compound	space group	case	functional	remark	result	expt.
ordered Sn0.5Si0.5SSe	C2, No. 5	+1.5% biaxial strain in the (001) plane	PBEsol	-	volume per atom 26.9 Å3/atom	-
Hf2ZrCN2	P-3m1	+3% uniaxial strain along [0001]	r²SCAN	-	electronic density of states near the Fermi level (within about 0.2 eV) 0.260 states/eV per atom; strain-induced change in total energy 13.32 meV/atom; uniaxial normal stress (compression negative) 11.81 GPa	-
B1 KBr	-	-	r²SCAN	-	hole effective mass (harmonic mean over directions) 1.411 m₀; temperature of fusion (T_fus) 908.5 K	melting point 730 °C (cubic, single crystal)
Ti3Al	P63/mmc	-	r²SCAN	-	frequency of the lowest Γ-point optical mode (negative values denote imaginary frequencies) 156.6 cm-1	-
Zn2SnSe2Te	I4/mmm, No. 139	-	PET-OMat-S (machine-learned potential)	without LO-TO splitting	maximum zone-center phonon frequency (no LO-TO splitting) 191 cm-1	-
Li2TiSiO5	P4/nmm	-	PBEsol	-	conduction-band effective mass 2.00 m₀	-
strontium iron tantalum oxide (Sr2FeTaO6)	P4/mmm, No. 123	-	WC	-	E_f -2.90 eV per atom	-
SrPdGa3	Cmcm	+3% uniaxial strain along [100]	PBEsol	-	electronic density of states near the Fermi level (within about 0.2 eV) 0.301 states/eV per atom; strain-induced change in total energy 4.609 meV/atom; uniaxial normal stress (compression negative) 2.286 GPa	-
CoNiC2O6	R-3	-	PBEsol	-	largest local spin magnetic moment μ_spin 2.494 Bohr magnetons	-
2H-CuGaO2	-	+1% biaxial strain in the (0001) plane	PBEsol	-	strain along the (0001) plane normal -0.433 %	-
ordered W0.75Mo0.25Se3	P4, No. 75	at 2 GPa	PBE+D3(BJ)	-	ΔV/V -8.090 %	-
WMo2	Fmmm	on the lattice of NbMo2	r²SCAN	-	electronic density of states near the Fermi level (within about 0.2 eV) 0.524 states/eV per atom; average Fermi velocity 7.239 10⁵ m/s	-
Ru2Ni intermetallic	C2/m, No. 12	-0.5% biaxial strain in the (001) plane	PBEsol	-	lattice parameter along the a axis 9.433 Å; b 2.648 Å; lattice parameter c 6.142 Å; crystal density 11.64 g/cm3; mean nearest-neighbor separation 2.536 Å; d_min(Ru–first shell) 2.536 Å	-
hafnium chromium carbide (HfCrC2)	P4/mmm, No. 123	-	PBEsol	not the ground state	K_0 247 GPa	-
ordered In0.6Ga0.4Sb	Cm, No. 8	-2.4% uniaxial strain along [100]	r²SCAN	-	lattice parameter along the a axis 14.60 Å; b 4.530 Å; lattice parameter c 11.06 Å; crystal density 5.642 g/cm3; mean nearest-neighbor separation 2.712 Å; d_min(Ga–first shell) 2.644 Å	-
GdCu3Ga7	R-3c	-	PBE+U	-	E_f -0.26 eV per atom	-
Eu2Rh3Zn2Al7	Cmcm	-	PBE+U	-	volume per atom 17.8 Å3/atom	-
ordered W0.5Mo0.5N	P3m1, No. 156	+1.8% shear strain between [11-20] and [1-100]	rev-vdW-DF2	-	electronic density of states near the Fermi level (within about 0.2 eV) 0.351 states/eV per atom	-
Ca5Cr5O14	P-3m1	-	PBE+U	-	net spin moment 0.00 μB/atom	-
SiO2	Ima2, No. 46	-	PBEsol	-	calculated direct gap E_g,dir 5.950 eV	SiO2 (P42/mnm): optical gap 8.75 eV (single crystal, 290 K, optical absorption threshold)
NaScSn2O6	I-42m	-	MACE-MPA-0 (machine-learned potential)	-	volume per atom 12.5 Å3/atom	-
beryllium selenide (BeSe)	P42/mnm, No. 136	-	GW (G₀W₀@PBE)	-	calculated direct gap E_g,dir 4.644 eV	BeSe (zincblende, F-43m): smallest direct gap 5.5 eV (direct gap at zone centre)
lithium bismuth hafnium oxide (LiBiHf2O6)	Fm-3m, No. 225	-	r2SCAN+rVV10	-	calculated band-gap energy 1.42 eV	-
NbVO5	Cm	-1.6% biaxial strain in the (001) plane	PBEsol	-	distance from niobium to the furthest atom in its first coordination sphere 2.278 Å; strain along the (001) plane normal 1.724 %	-
Te-I	-	+1.2% uniaxial strain along [0001]	SevenNet-l3i5+D3(BJ) (machine-learned potential)	doubtful: it relaxed to a cell whose proportions differ from the given one's by over 8%	volume per atom 31.1 Å3/atom	unstrained Te (P3121): volume 33.99 Å³/atom (diffraction)
ordered Cs0.6Rb0.4Br0.4I0.6	I4/mmm, No. 139	+0.8% uniaxial strain along [001]	PBEsol	-	lattice parameter along the a axis 5.189 Å; lattice parameter c 37.01 Å; crystal density 3.700 g/cm3; mean nearest-neighbor separation 3.606 Å; d_min(Rb–first shell) 3.537 Å; distance from rubidium to the furthest atom in its first coordination sphere 3.827 Å	-
lonsdaleite Ge	-	-	PBEsol	-	frequency of the lowest Γ-point optical mode (negative values denote imaginary frequencies) 49.57 cm-1	-
yttrium indium gallium oxide (YInGa2O6)	P-3m1, No. 164	+3% biaxial strain in the (0001) plane, other dimensions held	PBEsol	-	conduction-band effective mass 0.27 m₀	-
Mg3SSeTe	P3m1	-	r²SCAN	-	hole effective mass (harmonic mean over directions) 0.543 m₀	-
ZnGa2S2Se2	C2, No. 5	-	PBEsol	-	calculated band-gap energy 1.75 eV	-
sodium thallium zinc fluoride (NaTlZn2F6)	Pmm2, No. 25	-	PBE	doubtful	hole effective mass (harmonic mean over directions) 1.628 m₀	-
ordered Mg1.5Zn1.5WN4	Pm, No. 6	+3% biaxial strain in the (001) plane	PBEsol	-	volume per atom 12.9 Å3/atom	-